WC predicts that monoclinic Sc5InN6 (P2/m) has a direction-averaged hole mass mh (harmonic mean) of 0.418 m0.

PET-OMAD-S (machine-learned potential) predicts that monoclinic SnSi3C2Ge2 (Cm) (-1% (010) biaxial strain) has an atomic volume of 15.6 Å3/atom.

DFT (PBEsol) predicts that cubic Ba2GaTaO6 (Fm-3m) (remark: doubtful) has a CBM effective mass of 1.14 m0.

optB86b-vdW predicts that AuCu3-type ThSn3 (Pm-3m) (-3% (001) biaxial strain) has an average in-plane stress (tensile positive) of -2.642 GPa.

HSE06@PBE gives rhombohedral RbBe2BO3F2 (R32) a computed electronic band gap of 7.92 eV. In the lab, it shows an optical gap of 7.75 eV (UV absorption edge).

r2SCAN meta-GGA predicts that monoclinic AuCrO2 (C2/m) has a Debye temperature derived from elastic moduli of 359.2 K.

optB88-vdW gives hexagonal BaAgBi (P63/mmc) (at a pressure of 1.5 GPa) (remark: without LO-TO splitting) a top zone-centre optical mode of 127 1/cm.

TPSS predicts that tetragonal In3GaSe4 (I-42m) has an atomic volume of 26.6 Å3/atom.